Calculated properties

Task: estimate the RPBE result for a neutral Zr-site vacancy (next to 1 C and 5 N) in C1 N2 Zr3 [I4/mmm, no. 139] (30-atom supercell, referenced to the pure elements) (remark: doubtful: it includes the strain energy of another functional's geometry).
Answer: E$_{form}$ 3.66 eV

Task: estimate the r2SCAN meta-GGA result for SnCSi22 [P1].
Answer: average distance from C to its 4 nearest neighbors 1.992 Å

Q: What does SevenNet-l3i5 (machine-learned potential) give for Co2 Cu1 Ni2 Pd3 [Pmm2, no. 25]?
A: The ΔH$_{f}$ is -0.01 eV per atom.

Q: What does DFT (PBEsol) give for Au replacing Cd in greenockite (CdS) (1 in every 18 substituted) (remark: doubtful: the moment doesn't fit the electron count, so bands are partly filled on this k-mesh)?
A: The calculated largest gap near E$_{F}$ is 0.678 eV and the calculated HOMO-LUMO energy gap ΔE$_{HL}$ is 0.000 eV.
Experiment gives undoped CdS (P63mc) a band gap of 2.58 eV (at 1.3 K).

Q: What does DFT (PBEsol) give for a neutral N interstitial defect in ordered W$_{0.5}$Mo$_{0.5}$Ru$_{3}$ [P$\bar{6}$m2, no. 187] (24 atoms/cell)?
A: The N(E) within ~0.4 eV of E$_{F}$ is 0.766 states/eV per atom.

Task: estimate the DFT (PBEsol) result for a neutral Ti vacancy (next to 6 N) in Ti3CN2 [P-3m1] (24-atom cell).
Answer: average nearest-neighbor outward relaxation at the defect site 0.072 Å and largest atomic shift in the host crystal 0.073 Å

Task: estimate the PBE+D3 result for a sheet of SnCuO2 [P4mm] (1 layer) (remark: doubtful: it includes the strain energy of another functional's geometry).
Answer: ΔH$_{f}$ -0.65 eV per atom

Task: estimate the r2SCAN meta-GGA result for C1 Hf2 N1 [P$\bar{1}$, no. 2].
Answer: N(E) within ~0.4 eV of E$_{F}$ 0.210 states/eV per atom

Q: What does PBE+D3(BJ) give for CuSiO3 [Pmma] (remark: not the ground state)?
A: The a is 8.545 Å, the b is 2.851 Å, the unit-cell parameter c is 4.716 Å, the calculated density is 4.036 g/cc, the average nearest-neighbor distance is 1.698 Å and the mean interlayer spacing ⟨d⟩ is 4.716 Å.
Experiment gives CuSiO3 (Pmma) a = 8.774, b = 2.833, c = 4.636 Å (orthorhombic, CuGeO3 type, powder, standard setting, X-ray diffraction, on the paper's own axes).

Task: estimate the PBE+D3(BJ) result for Al replacing Sn in alpha-SnO (1 in every 16 substituted).
Answer: substitutional energy -1.20 eV

Q: What does DFT-LDA give for AlVTe4 [P2/m]?
A: The N(E) within ~0.2 eV of E$_{F}$ is 0.663 states/eV per atom, the spin polarization near E$_{F}$ is 11.97 % and the highest spin moment of any atom is 0.330 Bohr magnetons.

Task: estimate the DFT (PBEsol) result for F replacing S in P2 S3 Y4 [P$\bar{6}$m2, no. 187] (1 in every 9 substituted) (remark: doubtful: it includes the strain energy of another functional's geometry).
Answer: substitutional energy -2.47 eV

Task: estimate the DFT (PBE) result for Ge3 Hf2 N8 Si1 [Cm, no. 8].
Answer: calculated bandgap 1.19 eV

Q: What does rev-vdW-DF2 give for the (10-10) surface of InScS3 [P63/mmc] (10.8 Å film) (remark: doubtful: it includes the strain energy of another functional's geometry)?
A: The γ$_{surf}$ is 0.61 J m-2.

Q: What does DFT (PBE) give for a neutral Cu-on-Al antisite (next to 3 Cu and 3 Pt) in PtCuAl3 [P3m1] (30-atom cell)?
A: The average nearest-neighbor outward relaxation at the defect site is 0.030 Å and the largest atomic shift in the host crystal is 0.082 Å.

Q: What does r²SCAN+rVV10 give for ordered WSe$_{1.75}$Te$_{0.25}$ [P3m1, no. 156]?
A: The a is 3.333 Å and the unit-cell parameter c is 26.61 Å.